[PBEsol] LiCdCl₃ (Pm-3m): electron band mass = 0.25 mₑ
[r2SCANh] In₃B₂P₃As₂ (Imm2): calculated lowest direct band-gap energy E_dir = 0.748 eV
[HSE06] K₂NaIrH₆ (Fm-3m), +0.8% isotropic strain within the (110) plane: calculated energy gap = 3.85 eV
[WC] Ag₂PdPt₅ (Amm2) (remark: doubtful: it includes the strain energy of another functional's geometry): mixing enthalpy with respect to Amm2 Ag₃Pt₅ and Amm2 Pd₃Pt₅ = -8.256 meV atom⁻¹
[PBEsol] Be₄ZnS₅ (R3m): electron band mass = 0.38 mₑ
[PBEsol] Pt₂CuAl (P4/mmm): e-ph resistivity at 300 K (I ∥ ab) = 12.37 uOhm cm, c-axis electron-phonon resistivity at 300 K = 9.761 uOhm cm, dimensionless electron–phonon coupling λ_el-ph = 0.161, conduction-electron mean free path at 300 K = 19.60 nm
[PBEsol] fluorite-type SnO2 (Fm-3m): mean atomic volume = 11.0 Å³/atom; vs measured: SnO2 (P42/mnm): volume 11.97 Å³/atom (diffraction)
[LDA] RbCdIrBr₄Cl₂ (C2): calculated energy gap = 1.77 eV
[HISS] W₃V (Cmmm): calculated energy gap = 0.00 eV
[PET-MAD-S 1.6 (machine-learned potential)] Ga2InNSb2 (Imm2) (remark: without LO-TO splitting): highest Γ-point phonon frequency = 587 cm^-1
[PBEsol] Zn2SeTe (R-3m): ΔE_f = -0.28 eV/atom
[r2SCAN] BaLaTe₂ (P4/mmm): a-axis lattice constant = 4.769 Å, c lattice constant = 6.741 Å, ρ_calc = 5.756 g/cm3, mean nearest-neighbour distance = 3.371 Å